Pb2ZrTiO6 (I4/m), +1.5% biaxial strain in the (001) plane
functional: GGA-PBE
calculated band gap: 2.14 eV

cubic CaSO₄ (F4̄3m), uniaxially strained by -2% along [111]
functional: r²SCAN
electron effective mass m*: 0.71 m_0

trigonal GaAl₂P₃ (P3m1), under biaxial strain of -0.5% in the (112̄0) plane
functional: GGA-PBEsol
a-axis length: 3.850 angstrom
c-axis length: 9.409 angstrom
crystal density: 2.966 g/cm³
average nearest-neighbor distance ⟨dNN⟩: 2.355 angstrom
shortest P nearest-neighbour distance: 2.352 angstrom
maximum first-shell P–neighbour separation r_max: 2.363 angstrom

tetragonal ordered BaHf₀.₅Zr₀.₅O₃ (P4/mmm)
functional: SCAN
remark: doubtful: it includes the strain energy of another functional's geometry
enthalpy of formation: -3.73 eV per atom

cubic ZnS
functional: PW91
mean atomic volume: 20.1 Å³ per atom
measured: volume 19.78 Å³/atom (diffraction)

InGaY2N4 (I-4), at 10 GPa
functional: GGA-PBEsol
a-axis length: 4.948 angstrom
c-axis length: 9.428 angstrom
crystal density: 6.019 g/cm³
average nearest-neighbor distance ⟨dNN⟩: 2.026 angstrom
mean distance d_avg of the 4 nearest atoms from the Y site: 2.199 angstrom

rhombohedral Cu₃PS₃ (R3c)
functional: r²SCAN
calculated smallest direct gap: 1.897 eV

rhombohedral Hf₃Si₃N₈ (R3)
functional: RPBE
remark: doubtful: it includes the strain energy of another functional's geometry
enthalpy of formation: -0.88 eV per atom

orthorhombic TaSiC₂ (Pmm2)
functional: GGA-PBE
remark: doubtful: it includes the strain energy of another functional's geometry
enthalpy of formation: 0.44 eV per atom

monoclinic Sn₂Si₄C₅Ge (Pm), uniaxially strained by +2.4% along [100]
functional: MS2
calculated band gap: 0.00 eV

CuAlAsBr (I212121), +1.6% biaxial strain in the (001) plane
functional: GGA-PBE
strain energy per atom: 3.150 meV/atom
half-trace of the in-plane stress tensor (compression negative): 1.240 GPa

Rb2Au2Zr2PN3 (Fmm2)
functional: GGA-PBEsol
mh* (harmonic average over directions): 0.302 m_0

Sr2GdSb2As2 (Fdd2)
functional: PBE+U
largest single-site spin moment (m_max): 6.920 μ_B

LiCo2Al3O8 (R3m)
functional: r²SCAN
largest single-site spin moment (m_max): 2.860 μ_B

tetragonal Sc₂Ni₂In (P4/mbm)
functional: GGA-PBE
magnetization M: 0.00 μB/atom

orthorhombic IrWO₅ (Amm2)
functional: rSCAN
DOS near EF (about ±0.2 eV): 0.237 states/eV per atom

hexagonal NbB₂
functional: AM05
DOS near EF (about ±0.2 eV): 0.325 states/eV per atom
⟨vF⟩: 8.426 10⁵ m/s

Ge2BiGaSe5 (P3m1)
functional: rev-vdW-DF2
mean atomic volume: 24.4 Å³ per atom

rhombohedral AlGaO₃ (R3c)
functional: GGA-PBEsol
mean atomic volume: 9.1 Å³ per atom

3R-MoS₂, under biaxial strain of +0.75% in the (0001) plane
functional: PBE+D3(BJ)
strain energy per atom: 1.517 meV/atom
half-trace of the in-plane stress tensor (compression negative): 2.069 GPa

rhombohedral PtAu (R3̄m)
functional: revPBE
DOS near EF (about ±0.2 eV): 0.573 states/eV per atom
⟨vF⟩: 6.440 10⁵ m/s

hexagonal MoFeCo₂P₂ (P6̄2m), uniaxially strained by +3% along [0001]
functional: SevenNet-0 (machine-learned potential)
strain energy per atom: 3.970 meV/atom
longitudinal stress in uniaxial tension (+) or compression (−): 3.826 GPa

tetragonal WTeO₆ (P4/mmm), pressure: 15 GPa
functional: GGA-PBEsol
mean atomic volume: 12.8 Å³ per atom

monoclinic Li₂AgBr₃ (C2/m)
functional: HSE06@PBE
calculated band gap: 3.88 eV